Calculated properties

At the LDA level, Au7Zn in P2/m, monoclinic (uniaxial [010] strain of +1.5%, laterally clamped) shows a calculated energy band gap of 0.00 eV.
According to PBEsol, Y5GaN6 in P-6m2 has a calculated energy band gap of 0.98 eV.
According to r2SCAN, In3Ga2Sb5 in Cm, monoclinic (-2.4% [100] uniaxial strain) (remark: doubtful: the gap is so narrow that the bands may be crossed or inverted) has a calculated energy band gap of 0.10 eV.
According to HSE06, Pb2ZrHfO6 in Fm-3m, cubic has a calculated energy band gap of 3.49 eV.
According to HSE06@PBE, Al4TeSe2S in P3m1, trigonal (at the lattice parameters of Ga4TeSe2S) has a calculated energy band gap of 1.48 eV.
At the HSE03 level, NaBr in Fm-3m, cubic (at the lattice parameters of AgBr) shows a calculated energy band gap of 5.46 eV. As measured, unstrained NaBr (NaCl structure, Fm-3m) has a band gap of 7.5 eV (approximate value).
At the PBE level, BeZn2 in Amm2, orthorhombic ((100) biaxial strain, ε = +1%) shows a calculated energy band gap of 0.00 eV.
At the PBE0@PBE level, AsF5 in I4/m, tetragonal ((001) biaxial strain, ε = +1.6%) shows a calculated energy band gap of 6.87 eV.
According to LDA, BiGaTa2Se8 in P2 has a calculated energy band gap of 0.00 eV.
At the HSE06@PBE level, CdZn3O4 in P3m1, trigonal shows a calculated energy band gap of 1.65 eV. Experiment gives CdZn3O4 (alloy, P63mc) a band gap of 2.46 eV (film, near-band-edge luminescence).
At the optB86b-vdW level, HfNb2VO8 in Cmmm, orthorhombic (-0.8% [001] uniaxial strain) shows a calculated energy band gap of 0.00 eV.
According to LDA, W2Mo2Se3Te5 in P3m1, trigonal (uniaxial [0001] strain of +2%, laterally clamped) has a calculated energy band gap of 0.44 eV.
According to PBEsol, TaHfC2 in P-6 (on the lattice of TaNbC2) has a calculated energy band gap of 0.00 eV.
At the HSE06@PBE level, a two-dimensional structure of SnO (uniaxially strained in-plane by +2%, normal to a shortest lattice vector) shows a calculated energy band gap of 3.29 eV.
According to HSE06@PBE, PbBr2 in P4_2/mnm, tetragonal ((001) biaxial strain, ε = -1%) has a calculated energy band gap of 3.19 eV. As measured, unstrained PbBr2 (Pnma) has an optical gap of 3.93 eV (8 K, two-photon excitation spectroscopy).
According to HSE03, Ta3VN4O4 in Cm (+3% uniaxial strain along [010]) has a calculated energy band gap of 2.22 eV.
According to HSE06, BiPb2TaO6 in Pmm2, orthorhombic has a calculated energy band gap of 2.32 eV.
At the PBE level, Pb11Si in P1 shows a calculated energy band gap of 0.00 eV.
According to r2SCAN, Hf3Si3N8 in Imm2, orthorhombic has a calculated energy band gap of 1.88 eV.
According to B3LYP, cubic BaTiO3 ((001) biaxial strain, ε = +2.4%) has a calculated energy band gap of 3.16 eV. Experimentally, unstrained BaTiO3 (Pm-3m) has a band gap of 3.41 eV (thermal gap from high-temperature equilibrium conductivity (above 600 C), conductivity minimum vs PO2).
According to HSE06@PBE, α-quartz-type CO2 (under 9 GPa) has a calculated energy band gap of 8.68 eV.
According to HSE06@PBE, defect chalcopyrite CdAl2Te4 in I-4 has a calculated energy band gap of 2.30 eV.
At the LDA (VWN) level, rock-salt ZnO in Fm-3m, cubic shows a calculated energy band gap of 0.84 eV. As measured, ZnO (P63mc) has a band gap of 3.2 eV (bulk).
At the LDA level, rutile SnO2 in P4_2/mnm, tetragonal (+3% biaxial strain in (001), no Poisson relaxation) shows a calculated energy band gap of 0.60 eV. As measured, unstrained SnO2 (rutile, P42/mnm) has a band gap of 3.7 eV.
According to rVV10, MoReTe4 in P-6m2, hexagonal has a calculated energy band gap of 0.00 eV.
According to vdW-DF2, BaAlSi in P-6m2, hexagonal has a calculated energy band gap of 0.00 eV.
According to HSE06@PBE, RbAu3Se2 in P-3m1, trigonal has a calculated energy band gap of 2.31 eV.
According to HSE06@PBE, CsSbP2O8 in P-3, trigonal (-1.6% [0001] uniaxial strain) has a calculated energy band gap of 5.03 eV.
According to PBE0, Cu2InGaTe4 in I-4 has a calculated energy band gap of 1.74 eV. In experiments on Cu2InGaTe4 (alloy, I-42d), the band gap is 1.27 eV (film, optical absorption).
According to HSE06@PBE, β-Si3N4 (+2% [1-100] uniaxial strain) has a calculated energy band gap of 5.80 eV. When unstrained Si3N4 (γ, spinel, Fd-3m) is measured, the band gap is 5.05 eV (direct).
According to PBEsol, FeCo2PtAl8 in P4/mmm (at 4 GPa) has a calculated energy band gap of 0.00 eV.
At the PBEsol level, Mg2LaNi9 in R-3m, rhombohedral ((0001) biaxial strain, ε = -0.5%) shows a calculated energy band gap of 0.00 eV.